Simulation summary

Pb2TaSnO6 in P4/mmm / DFT-r2SCAN / volume: 13.8 Å³ per atom
Ag2Cd in Immm, -2.4% biaxial strain in the (001) plane / PET-OMat-S (machine-learned potential) / volume: 18.5 Å³ per atom
CsRbNaScF6 in F-43m / DFT-PBE / calculated band gap: 6.93 eV
carbon, two-dimensional (2D) nanosheet, -3% biaxial strain in its plane / rSCAN (remark: doubtful) / work function: 4.04 eV
MgZn4S4Se in R3m / MACE-MPA-0 (machine-learned potential) (remark: without LO-TO splitting) / highest zone-center phonon frequency: 360 cm⁻¹
InBNP in P3m1 / DFT-PBE (remark: doubtful) / elastic constant C44: 48.82 GPa / Poisson's ratio (Hill average): 0.252 / longitudinal speed of sound in a polycrystal: 6.675 km/s / transverse speed of sound in a polycrystal: 3.841 km/s / elastic Debye temperature: 524.1 K
CdFeO2 in P4/mmm / LAK / net magnetic moment: 0.96 μB per atom
TiSiC2 in P3m1 / DFT-PBE / lattice constant a: 3.205 Å / lattice constant c: 15.96 Å / density: 3.508 g/cm³ / mean distance to the nearest neighbour: 1.946 Å
KScPb2Se6 in Amm2 / DFT-r2SCAN / volume: 33.4 Å³ per atom
1T-rhodium ditelluride / DFT (LDA) / volume: 22.9 Å³ per atom [experiment: RhTe2 (Pa-3): volume 22.27 Å³/atom (diffraction)]
ordered Sn0.625Ge0.375O in Cm / rev-vdW-DF2 (remark: doubtful: the cell's symmetry or starting geometry may have kept it from a lower structure) / volume: 16.7 Å³ per atom
Zr3Si3N8 in P-6 / DFT-PBE / calculated band gap: 2.05 eV
In6As5N in P31m / DFT-PBEsol / elastic constant C44: 22.44 GPa / Poisson's ratio (Hill average): 0.314 / Vickers hardness (empirical estimate): 4.068 GPa / longitudinal speed of sound in a polycrystal: 4.130 km/s / transverse speed of sound in a polycrystal: 2.149 km/s / elastic Debye temperature: 243.0 K
Mn3Al in Fm-3m / DFT (LDA) (remark: not the ground state) / density of states within about 0.2 eV of the Fermi level: 1.564 states/eV per atom / mean Fermi velocity: 1.727 10⁵ m/s / spin polarisation near the Fermi level: 23.44 % / largest spin moment on one atom: 0.620 μB
Fe2CuPtB4 in Pm / DFT-PBEsol / calculated band gap: 0.00 eV
TiNbAl2 in P4/mmm / PET-OMat-S (machine-learned potential) / bulk modulus: 124 GPa
zinc-blende germanium carbide, +2.4% uniaxial strain along [111] / DFT (LDA) / calculated band gap: 1.51 eV
In3GaSe2S2 in R3m / PBEsol+D3(BJ) / calculated smallest direct gap: 0.495 eV
Sr3SbFeO6 in R-3c / PBE+U / largest spin moment on one atom: 3.740 μB
InGa2NAs2 in P3m1 / PET-OMat-S (machine-learned potential) / bulk modulus: 63 GPa
PtCuAl4 in P4/mmm / DFT-r2SCAN / volume: 16.8 Å³ per atom
cobaltous fluoride, two-dimensional (2D) nanosheet / DFT-r2SCAN / largest spin moment on one atom: 2.756 μB
TaNb2CN2 in P-6m2 / DFT-PBEsol / formation energy: -1.02 eV per atom
HfSeO, sheet / CHGNet 0.3.0+D3(BJ) (machine-learned potential) (remark: without LO-TO splitting) / highest zone-center phonon frequency: 372 cm⁻¹
W2Te3S, sheet, +3% biaxial strain in its plane / rVV10 (remark: doubtful) / ionization potential: 5.24 eV
TlSe-type thallium monosulfide / PET-OMat-S (machine-learned potential) / volume: 27.7 Å³ per atom [experiment: volume 25.76 Å³/atom (diffraction)]
PtTa4C4Sn in P3m1, at 4.5 GPa / LAK / density of states within about 0.2 eV of the Fermi level: 0.547 states/eV per atom
Ba2SrTi3O9 in Amm2 / PET-OMAD-S (machine-learned potential) / volume: 12.4 Å³ per atom
ordered Sc0.6In0.4N in Immm / DFT-PBEsol / bulk modulus: 199 GPa
PbHfO2S in Pmm2, at 8 GPa / DFT-PBEsol / longest distance from O to its first shell of neighbours: 2.017 Å / change in volume: -5.492 %
TlInN2 in P3m1 / DFT-PBE / formation energy: 0.40 eV per atom
TaNbTiN3 in P-62c / rSCAN (remark: doubtful: it includes the strain energy of another functional's geometry) / energy relative to the P-6 order: -10.44 meV/atom